We ran r2SCAN meta-GGA on the (111) facet of Ag₂Mg₅Sb₄ [I4̄2m, No. 121] and found that its surface energy is 0.47 J/m2. When Bi₃CuHo₅ [P6₃/mcm, No. 193] is calculated with r2SCAN meta-GGA, the energy of formation is -0.74 eV/atom. We ran r2SCAN+rVV10 on AgAlGaKO₄ [P2₁, No. 4] and found that its net moment is 0.00 μB/atom. When CdMgP₄Sn₂ [I4̄, No. 82] is calculated with r2SCAN meta-GGA, the calculated band gap is 1.32 eV. We ran HSE06 hybrid DFT on K2ZnI4 [P21] and found that its calculated band gap is 4.31 eV. When the (100) facet of Ga₆Pt₃Sr [P2₁/m, No. 11] is calculated with r2SCAN meta-GGA, the surface energy is 0.96 J/m2. When rock-salt OZn is calculated with r2SCAN, quasi-harmonic to first order, the mean linear thermal expansion at 300 K by r2SCAN is 13.9 10⁻⁶/K, the mean linear thermal expansion from 300 to 1000 K by r2SCAN is 15.3 10⁻⁶/K, the mean Grüneisen parameter at 300 K by r2SCAN is 2.15 and the thermal pressure coefficient at 300 K by r2SCAN is 7.81 MPa/K. Experiment gives OZn (Fm-3m) a linear thermal expansion coefficient of 15.9 10⁻⁶/K (nanostructure, 298 K, X-ray powder diffraction). Experiment gives OZn (P63mc) a Grüneisen parameter of 0.81. We ran r2SCAN meta-GGA on FeB-type HfSi and found that its energy of formation is -0.86 eV/atom. Experimentally, it has a formation enthalpy of -34 kcal/mol (298 K, listed as formation energy).